DFT results

PBEsol run on Ru7Co (space group Amm2), -1% uniaxial strain along [001] finished: volume = 12.9 Å³/atom
SCAN run on trigonal Ti2C (space group R-3m), -1.5% (10-10) biaxial strain finished: density of states within about 0.2 eV of the Fermi level = 0.577 states/eV per atom, mean Fermi velocity = 3.181 10⁵ m/s
PBE run on Dy6Co3Sn14 (space group Pmm2) finished: lattice constant a = 4.494 Å, lattice constant b = 4.534 Å, lattice constant c = 27.04 Å
optB86b-vdW run on CdMn3Te4 (space group P-3m1), P = 6 GPa finished: net magnetic moment = 0.56 μB/atom
SevenNet-0 (machine-learned potential) run on LuTiAl2O6 (space group P4/mmm) (remark: without LO-TO splitting) finished: highest zone-center phonon frequency = 914 cm-1
GFN1-xTB (tight binding) run on SC16 GaAs (space group Pa-3) finished: volume = 22.1 Å³/atom; vs measured: GaAs (F-43m): volume 22.59 Å³/atom (diffraction)
r²SCAN run on B-Ta2O5 (space group C2/c) finished: computed smallest direct gap = 3.793 eV; vs measured: Ta2O5 (Amm2): band gap 4.0 eV (powder, diffuse reflectance)
PBEsol run on ordered Hg3SnSe3.5Te0.5 (space group Pm), fixed Pb6Sn2Se7Te cell finished: computed band gap = 0.00 eV